Simulation summary

## Sc4InC2S in P-6m2, In-site Si (SiIn), on 1 of 4 sublattice sites
DFT-HSE06 results
average DOS within approximately ±0.4 eV of the Fermi level: 0.138 states/eV per atom

## HfTa2Al2, (100) film, about 11 Å thick (on the ordered crystal's own axes), with Mg for the outermost Al
DFT-HSE06 results
work function Φ: 3.80 eV

## ordered Sn0.125Ge0.25Si0.625 in Amm2, Sn-site Pb (PbSn), on 1 of 4 sublattice sites
DFT-HSE06 results
theoretical width of the largest electronic gap close to E_F: 0.213 eV
theoretical highest occupied to lowest unoccupied eigenvalue gap: 0.213 eV

## ordered Ba0.5Sr0.125Ca0.375 in P4/mmm, neutral interstitial Sr (Sr_i), 32-atom simulation cell, with respect to the elemental phases
DFT-PBEsol results
formation energy E_f: 1.33 eV

## CuNb2O6 in P-1, (100) surface, 10.9 Å film
DFT-r2SCAN results
remark: not the ground state
ionization potential (IP): 6.26 eV

## BaFe2Se4 in I4/m, (100) surface plane, 7.7 Å thick layer
DFT-r2SCAN results
average DOS within approximately ±0.2 eV of the Fermi level: 0.418 states/eV per atom
spin polarization ratio near the Fermi energy: 76.18 %
largest atomic spin magnetic moment: 2.769 Bohr magnetons

## NbRh in Pmma
DFT-r2SCAN results
volume: 15.6 Å3/atom
experiment: NbRh (P4/mmm): volume 15.38 Å³/atom (diffraction)

## TiVFeCo in F-43m, (110) surface plane, 6.1 Å thick layer
DFT-PBEsol results
work function Φ: 4.51 eV